Calculated properties

C₇H₅NS₅ in P-1
functional: rVV10
orientationally averaged effective hole mass (harmonic average): 1.692 mₑ

tetragonal HfSrO₃, uniaxial strain ε = +1.5% along [110]
functional: SCAN+rVV10
energy difference ΔE with respect to the unstrained lattice: 2.524 meV/atom
uniaxial stress (tension positive): 4.178 GPa

CuAs2O4 in P42/mbc, +1.5% biaxial strain in the (110) plane
functional: LDA
net spin moment: 0.00 Bohr magnetons per atom
experimental value: CuAs2O4 (P42/mbc): net moment 0.15 μB/atom (at 1.85 K, by SQUID magnetometry, on randomly oriented crystals)

GaIn₂N₃ in P-4m2
functional: GFN1-xTB (tight binding)
VRH shear modulus G: 35.84 GPa
polycrystalline Young's modulus (Hill): 94.08 GPa
elastic constant C11: 137.2 GPa
elastic constant C12: 47.40 GPa
elastic constant C13: 66.82 GPa
elastic constant C33: 115.5 GPa

Pd₂HfSe₆ in C2/m, biaxial ε∥ = -1%, (010) plane
functional: r²SCAN
average DOS within approximately ±0.2 eV of the Fermi level: 0.092 states/eV per atom

AlHf₄C₂As in P-6m2
functional: GGA-PBEsol
average DOS within approximately ±0.2 eV of the Fermi level: 0.433 states/eV per atom

NpOSe in P4/nmm, +2.4% uniaxial strain along [100], other dimensions held
functional: PBEsol+SOC
net spin moment: 0.89 Bohr magnetons per atom

PuGe₃ in Pm-3m
functional: LDA
remark: not the ground state
average DOS within approximately ±0.4 eV of the Fermi level: 1.367 states/eV per atom
maximum local spin moment: 4.513 μB

Ru₃Co₂Sc₆ in Immm
functional: LDA
average DOS within approximately ±0.4 eV of the Fermi level: 0.740 states/eV per atom

CuNiSrSi in R3m
functional: GGA-PBEsol
average DOS within approximately ±0.2 eV of the Fermi level: 0.461 states/eV per atom
mean carrier speed at the Fermi energy: 5.564 10⁵ m/s

CsB₃S₅ in P1
functional: HSE
cell parameter a: 5.487 angstrom
b-axis lattice constant: 6.073 angstrom
c lattice constant: 7.149 angstrom
ρ_calc: 2.488 g cm⁻³
mean nearest-neighbour distance: 2.008 angstrom
minimum first-shell coordination distance d_min of Cs: 3.562 angstrom

Ba6As3P in Cm
functional: r²SCAN
remark: doubtful: it includes the strain energy of another functional's geometry
enthalpy of formation: -1.29 eV atom⁻¹